| crystal | symmetry | case | measured | method | remark | result |
|---|---|---|---|---|---|---|
| orthorhombic AlSc<sub>3</sub>O<sub>6</sub> | #33 | - | - | HSE06 hybrid DFT | - | calculated min. direct gap 6.21 eV; mass per unit volume 3.71 g/cm^3; decomposition energy (negative if stable) 46 meV atom⁻¹ |
| YMnAsO | P4/nmm | - | - | r2SCAN meta-GGA | - | calculated min. direct gap 1.23 eV |
| cubic ordered RbMg<sub>0.5</sub>Cd<sub>0.5</sub>H<sub>3</sub> | #225 | - | - | HSE06 hybrid DFT | - | calculated min. direct gap 1.89 eV |
| ilmenite-type MnNiO<sub>3</sub> | - | - | MnNiO3 (rhombohedral, R-3): band gap = 2.2 eV (nanostructure, UV-visible absorption) | r2SCAN+rVV10 | - | calculated min. direct gap 1.79 eV |
| Zr2I3Cl | P21/m | - | - | HSE06 hybrid DFT | - | calculated min. direct gap 0.51 eV |
| vacancy-ordered double perovskite Cs<sub>2</sub>TeCl<sub>6</sub> | - | - | - | r2SCAN+rVV10 | - | calculated min. direct gap 2.98 eV |
| monoclinic ordered Na<sub>0.5</sub>Li<sub>0.5</sub>AlS<sub>2</sub> | #7 | - | - | HSE06 hybrid DFT | - | calculated min. direct gap 5.12 eV |
| orthorhombic BiCa<sub>2</sub>F<sub>7</sub> | #44 | - | - | HSE06 hybrid DFT | - | calculated min. direct gap 6.90 eV; mass per unit volume 5.37 g/cm^3; decomposition energy (negative if stable) 77 meV atom⁻¹ |
| CsTa₃O₆(SeO₃)₂ | P-3m1, trigonal | - | - | HSE06 hybrid DFT | - | calculated min. direct gap 4.21 eV; mass per unit volume 5.89 g/cm^3; decomposition energy (negative if stable) -45 meV atom⁻¹ |
| tetragonal ZnBa<sub>2</sub>F<sub>6</sub> | #139 | - | - | r2SCAN0 | - | calculated min. direct gap 9.56 eV; mass per unit volume 5.63 g/cm^3; decomposition energy (negative if stable) 7 meV atom⁻¹ |
| orthorhombic WTlSe<sub>2</sub>Br | #29 | - | - | HSE06 hybrid DFT | - | calculated min. direct gap 1.90 eV |
| rhombohedral MgAl<sub>2</sub>O<sub>7</sub>B<sub>2</sub> | #167 | - | - | HSE06 hybrid DFT | - | calculated min. direct gap 6.81 eV; mass per unit volume 2.52 g/cm^3 |
| trigonal BiTeI | #156 | - | optical gap = 0.46 eV (light polarised E parallel to c, possibly direct transition); BiTeI (P-3m1): band gap = 0.38 eV | HSE06 hybrid DFT | - | calculated min. direct gap 1.76 eV; calculated E<sub>g</sub> (with SOC) 0.48 eV |
| KCu3S2 | P-3m1 | - | KCu3S2 (CsAg3S2 type, C2/m): density = 4.46 g/cm³ (X-ray density, X-ray diffraction); KCu3S2 (C2/m): band gap = 1.46 eV (powder, UV-vis absorption) | HSE06 hybrid DFT | - | calculated min. direct gap 2.83 eV; mass per unit volume 3.26 g/cm^3; decomposition energy (negative if stable) -57 meV atom⁻¹ |
| tetragonal CrNaCl<sub>3</sub> | #140 | - | - | r2SCAN+U+rVV10 | - | calculated min. direct gap 2.28 eV |
| tetragonal AgTbTe<sub>2</sub> | #113 | - | - | HSE06 hybrid DFT | 4f levels left out | calculated min. direct gap 1.46 eV |
| HoIBr2 | C2/m | - | - | HSE06 hybrid DFT | 4f levels left out | calculated min. direct gap 4.45 eV |
| monoclinic V<sub>2</sub>O<sub>3</sub>F | #7 | - | - | r2SCAN+U | - | calculated min. direct gap 0.52 eV |
| rhombohedral AuLiCl<sub>2</sub> | #166 | - | - | HSE06 hybrid DFT | - | calculated min. direct gap 4.59 eV |
| rhombohedral AgCaBr<sub>3</sub> | #166 | - | - | HSE06 hybrid DFT | - | calculated min. direct gap 3.10 eV |
| tetragonal ScBa<sub>2</sub>HO<sub>3</sub> | #107 | - | - | HSE06 hybrid DFT | - | calculated min. direct gap 5.11 eV |
| monoclinic CrFeLi<sub>2</sub>S<sub>4</sub> | #10 | - | - | r2SCAN meta-GGA | - | calculated min. direct gap 0.11 eV |
| orthorhombic SnCu<sub>2</sub>Cs<sub>2</sub>Se<sub>4</sub> | #21 | - | - | HSE06 hybrid DFT | - | calculated min. direct gap 1.85 eV; mass per unit volume 5.04 g/cm^3; decomposition energy (negative if stable) 51 meV atom⁻¹ |
| monoclinic VCa<sub>2</sub>SbO<sub>6</sub> | #4 | no spin | - | r2SCAN meta-GGA | - | calculated min. direct gap 3.01 eV |
| rhombohedral ThAsI | #166 | - | - | HSE06 hybrid DFT | - | calculated min. direct gap 1.83 eV |
| cubic MgLuRbF<sub>6</sub> | #216 | - | - | HSE06 hybrid DFT | - | calculated min. direct gap 9.39 eV |
| RbGeBr3 | Pna21 | - | - | r2SCAN meta-GGA | - | calculated min. direct gap 2.43 eV |
| rhombohedral AgSbCl<sub>6</sub> | #148 | - | - | HSE06 hybrid DFT | - | calculated min. direct gap 2.21 eV |
| triclinic WThZnO<sub>6</sub> | #2 | - | - | HSE06 hybrid DFT | - | calculated min. direct gap 4.25 eV |
| LiBaH3 | Pm-3m | - | - | HSE06 hybrid DFT | - | calculated min. direct gap 3.65 eV |
| Rb₂MoF₆ | I4/mmm, tetragonal | - | - | r2SCAN+U | - | calculated min. direct gap 2.00 eV |
| hexagonal LiBH<sub>4</sub> | #173 | - | - | HSE06 hybrid DFT | - | calculated min. direct gap 8.39 eV |